Ta5MoN6 in P-6m2, (0001) biaxial strain, ε = +1.2%
functional: r²SCAN
unit-cell parameter a: 2.971 angstrom
cell parameter along the c axis: 17.14 angstrom
D_calc: 13.74 g/cm3
average nearest-neighbour interatomic distance: 2.230 angstrom
shortest center-to-vertex distance in the Mo coordination polyhedron: 2.217 angstrom
maximum first-shell bond length around molybdenum: 2.217 angstrom

Hf2ZrTi2N5 in Imm2, (100) biaxial strain, ε = -0.8%
functional: r²SCAN
unit-cell parameter a: 3.154 angstrom
b lattice parameter: 4.404 angstrom
cell parameter along the c axis: 15.56 angstrom
D_calc: 9.436 g/cm3
average nearest-neighbour interatomic distance: 2.193 angstrom
shortest center-to-vertex distance in the Ti coordination polyhedron: 2.182 angstrom

CoRuAl2 in P4/mmm, +1.5% uniaxial strain along [001]
functional: GGA-PBEsol
unit-cell parameter a: 2.900 angstrom
cell parameter along the c axis: 5.880 angstrom
D_calc: 7.184 g/cm3
average nearest-neighbour interatomic distance: 2.509 angstrom
shortest center-to-vertex distance in the Ru coordination polyhedron: 2.553 angstrom
maximum first-shell bond length around ruthenium: 2.553 angstrom

RuGe2 in Cmce, -2% biaxial strain in the (001) plane
functional: r²SCAN
unit-cell parameter a: 11.59 angstrom
b lattice parameter: 5.610 angstrom
cell parameter along the c axis: 5.914 angstrom
D_calc: 8.513 g/cm3
average nearest-neighbour interatomic distance: 2.519 angstrom
shortest center-to-vertex distance in the Ge coordination polyhedron: 2.468 angstrom

HfWN2 in P-6, +2.4% biaxial strain in the (0001) plane
functional: GGA-PBE
unit-cell parameter a: 5.380 angstrom
cell parameter along the c axis: 5.791 angstrom
D_calc: 13.40 g/cm3
average nearest-neighbour interatomic distance: 2.129 angstrom
shortest center-to-vertex distance in the W coordination polyhedron: 2.047 angstrom
maximum first-shell bond length around tungsten: 2.178 angstrom

Ru2ClBr5 in Amm2, -1.5% strain applied along the [100] axis
functional: PBE+D3(BJ)
unit-cell parameter a: 5.708 angstrom
b lattice parameter: 11.13 angstrom
cell parameter along the c axis: 6.342 angstrom
D_calc: 5.250 g/cm3
average nearest-neighbour interatomic distance: 2.446 angstrom
shortest center-to-vertex distance in the Br coordination polyhedron: 2.484 angstrom

TaNbC2 in P-6, (0001) biaxial strain, ε = -0.8%
functional: GGA-PBEsol
unit-cell parameter a: 5.206 angstrom
cell parameter along the c axis: 6.042 angstrom
D_calc: 10.46 g/cm3
average nearest-neighbour interatomic distance: 2.151 angstrom
shortest center-to-vertex distance in the Ta coordination polyhedron: 2.135 angstrom
maximum first-shell bond length around tantalum: 2.171 angstrom

FeCo2Si6 in P-3m1, -1% uniaxial strain along [0001]
functional: GGA-PBEsol
unit-cell parameter a: 3.771 angstrom
cell parameter along the c axis: 9.157 angstrom
D_calc: 5.041 g/cm3
average nearest-neighbour interatomic distance: 2.294 angstrom
shortest center-to-vertex distance in the Co coordination polyhedron: 2.287 angstrom
maximum first-shell bond length around cobalt: 2.313 angstrom

TbNi4Tl2Si4 in I-42m
functional: GGA-PBE
unit-cell parameter a: 6.805 angstrom
cell parameter along the c axis: 7.810 angstrom

IrRh2Al3 in C2/m
functional: GGA-PBEsol
unit-cell parameter a: 8.433 angstrom
b lattice parameter: 5.951 angstrom
cell parameter along the c axis: 6.663 angstrom
D_calc: 10.03 g/cm3
average nearest-neighbour interatomic distance: 2.569 angstrom
β angle of the conventional unit cell: 108.5 degrees

Ta5B6 in Cmmm
functional: r²SCAN
unit-cell parameter a: 3.144 angstrom
b lattice parameter: 22.65 angstrom
cell parameter along the c axis: 3.287 angstrom
D_calc: 13.76 g/cm3
average nearest-neighbour interatomic distance: 2.092 angstrom
expt.: a = 3.139, b = 22.602, c = 3.289 Å (diffraction, on the paper's own axes)

ZnI2O6 in P21, -0.75% biaxial strain in the (001) plane
functional: r²SCAN
unit-cell parameter a: 5.455 angstrom
b lattice parameter: 5.081 angstrom
cell parameter along the c axis: 9.474 angstrom
D_calc: 5.251 g/cm3
average nearest-neighbour interatomic distance: 1.847 angstrom
shortest center-to-vertex distance in the O coordination polyhedron: 1.819 angstrom
expt.: ZnI2O6 (monoclinic, P21): a = 5.465, b = 10.952, c = 5.129 Å (300 K, c setting, powder XRD, on the paper's own axes); unstrained ZnI2O6 (phase not stated): density = 5.063 g/cm³ (278 K)